Calculated properties

Within r2SCAN meta-GGA, InAsO4 (Cmcm) is found to have a ρ_calc of 5.335 g/cc, a mean nearest-neighbour distance of 1.761 Å, an a-axis lattice constant of 5.603 Å, a b-axis length of 8.198 Å and a c lattice constant of 6.877 Å.
Within DFT (PBEsol), Li2RaGeSe4 (I-42m) is found to have a softest optical mode frequency at q = 0 (negative if unstable) of 52.26 cm-1, a mean electronic dielectric constant ε∞ of 5.886 and a mean long-wavelength refractive index of 2.426.
Within r2SCAN+D3(BJ)-ATM, Ge3Y (Cmcm, orthorhombic) (-1% [010] uniaxial strain) is found to have a cell volume per atom of 20.3 Å3/atom.
Within rVV10, BiSb3S6 (Cm) is found to have a ρ_calc of 4.813 g/cc, a mean nearest-neighbour distance of 2.663 Å, an a-axis lattice constant of 20.12 Å, a b-axis length of 3.975 Å, a c lattice constant of 7.055 Å and a β (conventional cell) of 110.4 deg.
HfO4Sn (Cmmm, orthorhombic) (at a pressure of 2.5 GPa) was studied in TM, where its cell volume per atom equals 12.3 Å3/atom.
Within DFT-LDA, AlRu2Ta (I-4m2, tetragonal) is found to have a ΔEf of -0.40 eV atom⁻¹.
Within vdW-DF2, AlPt3 (Pm-3m, cubic) is found to have a D(E) averaged from about 0.2 eV below to about 0.2 eV above EF of 0.835 states/eV per atom and an avg. Fermi velocity vF of 3.585 10⁵ m/s.
Within DFT-LDA, MgCd4ZnTe6 (P3m1) (remark: doubtful: it includes the strain energy of another functional's geometry) is found to have a ΔEf of -0.41 eV atom⁻¹.
ordered HgS0.5Se0.25Te0.25 (Cm, monoclinic) was studied in HSE12s+SOC, where its theoretical band-gap energy equals 0.00 eV.
Cd3SnTe4 (I-42m, tetragonal) was studied in HISS+SOC, where its theoretical band-gap energy equals 1.36 eV.
Within DFT (PBEsol), SnTi (I4/mmm, tetragonal) is found to have a D(E) averaged from about 0.2 eV below to about 0.2 eV above EF of 0.959 states/eV per atom, an avg. Fermi velocity vF of 3.164 10⁵ m/s, an orientationally averaged unscreened plasma frequency of 4.246 eV, a basal-plane Drude plasma energy ħω_p of 4.945 eV, an intraband plasma frequency ωp (E ∥ c) of 2.275 eV and a direction-averaged resistivity scaling figure of merit (ρ0λ) of 12.36 10⁻¹⁶ Ω m².
MnTe (Cmc2_1, orthorhombic) (under biaxial strain of +2.4% in the (100) plane, other dimensions fixed) was studied in optB88-vdW+U+SOC, where its net magnetization equals 0.00 μB per atom.
Within HSE06+D3, 3R-MoS2 (under +1.2% shear between [1-100] and [0001]) is found to have a theoretical band-gap energy of 1.58 eV.
LaO4V (P4/nbm, tetragonal) (at a pressure of 1.5 GPa) was studied in HSE06 hybrid DFT, where its theoretical band-gap energy equals 4.06 eV. As measured, LaO4V (P21/c) has an optical gap of 3.4 eV (roughly, from a Tauc plot that assumes an indirect gap, at room temperature, by diffuse reflectance, on a polycrystal).
ordered K1.5Rb0.5LiBi (Pm, monoclinic) was studied in MACE-MPA-0 (machine-learned potential), where its B0 equals 13 GPa.
Cu2O2ScTe2Y (P4mm, tetragonal) was studied in SevenNet-0+D3(BJ) (machine-learned potential), where its softest optical mode frequency at q = 0 (negative if unstable) equals 55.56 cm-1.
Within r2SCAN meta-GGA, HgSc2SeTe3 (P1, triclinic) is found to have a theoretical minimum direct energy gap of 1.559 eV.
Within SCAN+rVV10, CdCuFTe (P4/nmm, tetragonal) is found to have a cell volume per atom of 17.7 Å3/atom.
orthorhombic CuGeO3 (Pmma, orthorhombic) (-1% [010] uniaxial strain) was studied in HSE06+D3(BJ) (remark: not the ground state), where its theoretical band-gap energy equals 3.42 eV. Experimentally, unstrained CuGeO3 (Pmma) has an optical gap of 3.5 eV (roughly, at an unstated temperature, from the absorption edge).
O3ZnZr (Pnma, orthorhombic) was studied in DFT (PBEsol), where its ΔEf equals -2.56 eV atom⁻¹.
CdHgS2Te4Zn4 (C222, orthorhombic) was studied in DFT (PBEsol), where its ΔEf equals -0.42 eV atom⁻¹.
GaTi (Amm2, orthorhombic) was studied in DFT (PBEsol), where its D(E) averaged from about 0.2 eV below to about 0.2 eV above EF equals 0.956 states/eV per atom and its energy relative to the P4/mmm phase equals 72.24 meV per atom.
C2W3 (R-3c, rhombohedral) was studied in HSE06 hybrid DFT, where its D(E) averaged from about 0.2 eV below to about 0.2 eV above EF equals 0.483 states/eV per atom.
Within GFN1-xTB (tight binding), ordered Ga0.6Al0.4P0.8As0.2 (R3m, rhombohedral) is found to have a stiffness matrix element C44 of 32.66 GPa, a Poisson's ratio (Voigt–Reuss–Hill average) of 0.270, a Vickers hardness predicted by an empirical model of 5.520 GPa, an aggregate compressional wave velocity VP of 5.790 km s⁻¹, a transverse wave speed cT in a polycrystalline solid of 3.249 km s⁻¹ and a Debye temperature derived from elastic moduli of 383.3 K.